Computed values

formula, symmetry, case, functional, V/N [A^3/atom], measured
tetragonal Be2MgS4Zn, P-42m, -, mBEEF, 18, -
V4InGa, C2/m, -, PBEsol, 15, -
MgAgAl, Imma, -, PBEsol, 18, -
Ti2Ru2NiCuAl2, P-4m2, -, r2SCAN, 13, -
tetragonal BNaO4Ti, I-4, -, PBEsol, 13, -
tetragonal CsKMg4Rb2Sb4, I4mm, -, PET-OMAD-S (machine-learned potential), 33, -
tetragonal In4N2PSb, P-4m2, -, optB88-vdW, 23, -
CdRuPdIn, F-43m, -, PET-OMat-S (machine-learned potential), 17, -
double perovskite AgCs2F6In, Fm-3m, -, LDA, 17, -
triclinic Ag4O3S3, P1, -, r2SCAN, 17, -
cubic AuGaHf, F-43m, +3% biaxial strain in the (001) plane, PET-OMat-S (machine-learned potential), 21, -
NbPd3, Fmmm, -, PET-MAD-S 1.6 (machine-learned potential), 15, NbPd3 (I4/mmm): volume = 15.01 Å³/atom (diffraction)
Cd3Hg2S4Te, Imm2, at 2 GPa, N12, 26, -
trigonal ordered PbSi0.25Ge0.75, P3m1, -0.75% biaxial strain in the (10-10) plane, r2SCAN, 31, -
tetragonal O4Pb2Ta, I4/mmm, at 2 GPa, optB88-vdW, 15, -
rhombohedral GeMgSe2, R-3m, -, WC, 21, -
monoclinic Bi2NiPd8Pt, C2/m, -, optB86b-vdW, 16, -
Ti3C2Si, P63/mmc, -, HSE03, 12, volume = 11.89 Å³/atom (diffraction)
tetragonal GaOsTl, I4mm, -, PBEsol, 17, -
orthorhombic PtZn3, Pmm2, -, PBEsol, 14, -
trigonal CdF6KY, P312, -, r2SCAN, 18, -
rhombohedral Cd3HgS2Se2, R3m, +2% biaxial strain in the (10-10) plane, optB88-vdW, 29, -
cubic AgMgPtZr, F-43m, -, EAM (force field), 19, -
trigonal MgO3Zn2, P3m1, at 5 GPa, r2SCAN, 11, -
rhombohedral SbSc2Te, R-3m, -, PBEsol, 25, -
tetragonal AlMg6Sn, P4/mmm, -, r2SCAN, 21, -
cubic O6SbScSr2, Fm-3m, -, r2SCAN, 13, -
tetragonal MoTa2, P4/nmm, -, GAM, 17, -
InGa4AlSb6, P3m1, -, SOGGA, 29, -
CdAl2S4, R-3m, -, LDA, 21, CdAl2S4 (I-4): volume = 22.82 Å³/atom (diffraction)
tetragonal CaSbSn2, P4/mmm, -, HSE06, 27, -
cubic Mg2Si, Fm-3m, +3% biaxial strain in the (110) plane, r2SCAN, 22, unstrained Mg2Si (Fm-3m): volume = 21.22 Å³/atom (diffraction)